Calculated properties

Q: What does HISS give for the (001) surface of ScAsSe (Pnma) (18.1 Å film)?
A: The theoretical direct gap Eg,dir is 1.185 eV.

Task: estimate the mTASK result for the (100) surface of MgCd2S2Se (Imm2) (8.3 Å film).
Answer: theoretical direct gap Eg,dir 3.721 eV

Experiment gives CdS0.8Te0.2 (alloy, wurtzite, P63mc) an optical gap of 2.0 eV (film, direct allowed transition, optical transmission).
Q: What does r2SCAN give for the (100) surface of ordered CdS0.8Te0.2 (I-4m2, tetragonal) (6.3 Å film)?
A: The theoretical direct gap Eg,dir is 1.472 eV.

Task: estimate the r²SCAN+rVV10 result for the (100) surface of AgRbO2 (Cmcm, orthorhombic) (11.6 Å film).
Answer: theoretical direct gap Eg,dir 1.105 eV

Task: estimate the HSE06 result for the (11-20) surface of ordered Cd0.2Hg0.4Zn0.4Se (R3m, rhombohedral) (4.2 Å film).
Answer: theoretical direct gap Eg,dir 2.512 eV

Q: What does HSEsol+SOC give for the (110) surface of CuCaAs (I4_1md, tetragonal) (5.8 Å film)?
A: The theoretical direct gap Eg,dir is 1.133 eV.

Q: What does HISS give for BiSF (P6_3mc, hexagonal)?
A: The theoretical direct gap Eg,dir is 2.926 eV.

Task: estimate the HSE12s result for the (11-20) surface of LaKS2 (R-3m, rhombohedral) (10.6 Å film).
Answer: theoretical direct gap Eg,dir 3.011 eV

Task: estimate the rev-vdW-DF2 result for the (100) surface of tetragonal zircon VBiO4 (3.7 Å film).
Answer: theoretical direct gap Eg,dir 3.305 eV

Q: What does HSE06 give for InAl3PAs3 (R3m)?
A: The theoretical direct gap Eg,dir is 2.370 eV.

Task: estimate the r²SCAN+rVV10 result for an atomically thin sheet of SnCdSCl2 (Cmcm, orthorhombic) (2 layers).
Answer: theoretical direct gap Eg,dir 3.027 eV

Task: estimate the HISS result for the (110) surface of Pb2Tl2Se3 (C2/m, monoclinic) (12.4 Å film).
Answer: theoretical direct gap Eg,dir 1.937 eV

Q: What does PBEsol give for the (11-20) surface of Zn2HgS2Se (P3m1, trigonal) (7.9 Å film)?
A: The theoretical direct gap Eg,dir is 1.472 eV.

Task: estimate the HISS result for the (10-10) surface of AcOH (R-3m, rhombohedral) (4.8 Å film).
Answer: theoretical direct gap Eg,dir 2.725 eV

Q: What does HSEsol give for the (111) surface of SnRa2 (Fm-3m, cubic) (14.7 Å film)?
A: The theoretical direct gap Eg,dir is 0.711 eV.

As measured, bulk HfS0.5Se1.5 (alloy, P-3m1) has a band gap of 1.35 eV (300 K, optical absorption edge).
Q: What does HSE06+D3 give for an atomically thin sheet of ordered HfS0.5Se1.5 (Pmn2_1, orthorhombic) (3 layers)?
A: The theoretical direct gap Eg,dir is 1.290 eV and the orientationally averaged effective hole mass (harmonic average) is 0.205 m₀.

Q: What does HSE06 give for the (110) surface of Li2NaAsO4 (Pmn2_1, orthorhombic) (8.4 Å film)?
A: The theoretical direct gap Eg,dir is 5.738 eV.

Q: What does HSE06+D3 give for an atomically thin sheet of Sb6SSe3Te5 (Cm, monoclinic) (1 layer)?
A: The theoretical direct gap Eg,dir is 1.260 eV.

Task: estimate the HSE06 result for the (100) surface of ordered In0.6Ga0.4As (C2, monoclinic) (9.4 Å film) (remark: doubtful: the cells may differ in a second way, such as a distortion that only some of them made, so their differences needn't come from the stated change).
Answer: theoretical direct gap Eg,dir 1.496 eV

Task: estimate the HSE06 result for the (100) surface of RbAgInCl6 (C2) (13.8 Å film) (remark: doubtful: the gap is so narrow that the bands may be crossed or inverted).
Answer: theoretical direct gap Eg,dir 0.117 eV

Q: What does HISS give for the (11-20) surface of AuBa2N (R3m, rhombohedral) (6.0 Å film)?
A: The theoretical direct gap Eg,dir is 1.385 eV.

Measurements on BiSbSe2Te (tetradymite solid solution, R-3m) find a band gap of 0.3 eV (77 K, scanning tunneling spectroscopy).
Task: estimate the HISS+SOC result for BiSbSe2Te (P2_1/m, monoclinic).
Answer: theoretical direct gap Eg,dir 0.591 eV

Task: estimate the HSE12 result for Rb2Se5 (C2/m, monoclinic).
Answer: theoretical direct gap Eg,dir 2.113 eV

Q: What does HSE06 give for the (10-10) surface of MgCsBr3 (P6_3/mmc, hexagonal) (19.6 Å film)?
A: The theoretical direct gap Eg,dir is 5.340 eV.